PBE predicts that HfO$_{4}$Si in Cmmm ((100) plane strained biaxially by -2.4%) has an E$_{strained}$ − E$_{unstrained}$ of 20.54 meV/atom and an avg. in-plane stress (+ = tension) of -13.55 GPa.
PBEsol predicts that Si$_{11}$Sn in Cm ((001) plane strained biaxially by +3%) has an E$_{strained}$ − E$_{unstrained}$ of 18.15 meV/atom and an avg. in-plane stress (+ = tension) of 4.397 GPa.
PBEsol gives BaIrO$_{4}$Sr in I4mm ((001) in-plane biaxial strain of +2.4%, no out-of-plane cell relaxation) an electronic DOS in a window of about ±0.2 eV centered on the Fermi energy of 0.592 states/eV per atom, an E$_{strained}$ − E$_{unstrained}$ of 17.05 meV/atom and an avg. in-plane stress (+ = tension) of 7.614 GPa.
LDA gives AgLiS in Cmcm ((010) plane strained biaxially by +2%) a theoretical minimum direct energy gap of 1.931 eV.
rigid-ion Morse (force field) predicts that GeO$_{8}$Si$_{2}$Zr in P2/m ((100) plane strained biaxially by +1%) has an E$_{strained}$ − E$_{unstrained}$ of 2.720 meV/atom and an avg. in-plane stress (+ = tension) of 4.404 GPa.
PBEsol gives O$_{3}$Sc$_{2}$ in R3m (+1% uniaxial strain parallel to [1$\bar{1}$00]) a V/N of 12.1 Å³ per atom. In experiments on unstrained O3Sc2 (Ia-3), the volume is 11.80 Å³/atom (diffraction).
HSE06@PBE predicts that ilmenite-type O$_{3}$SnZn in R$\bar{3}$ has a theoretical minimum direct energy gap of 3.371 eV. As measured, it has an optical gap of 3.7 eV (at an unstated temperature, by optical absorption).
PBEsol gives pyrochlore Lu2Ti2O7 in Fd-3m an average high-frequency dielectric constant of 6.124, an orientationally averaged refractive index in the long-wavelength limit of 2.475 and a signed birefringence (n$_{ε}$ − n$_{ω}$) of 0.000.
PBE predicts that NaNbO$_{3}$ in R3m ((11$\bar{2}$0) plane strained biaxially by +3.6%) has an E$_{strained}$ − E$_{unstrained}$ of 18.98 meV/atom and an avg. in-plane stress (+ = tension) of 6.198 GPa.
PBE predicts that wurtzite InSb (+0.8% uniaxial strain parallel to [1$\bar{1}$00]) has an E$_{strained}$ − E$_{unstrained}$ of 0.215 meV/atom and a stress along the uniaxial loading direction (positive for tension) of 0.404 GPa.
PBE predicts that ScNiSb in F-43m (on the lattice of YNiSb) has a net magnetic moment μ of 0.00 μB per atom.
LDA predicts that BrClInTl in P4mm (under uniaxial strain of +2% in the [001] direction, other dimensions fixed) has a harmonic mean of the directional hole effective masses of 0.251 mₑ, an E$_{strained}$ − E$_{unstrained}$ of 1.606 meV/atom and a stress along the uniaxial loading direction (positive for tension) of 0.943 GPa.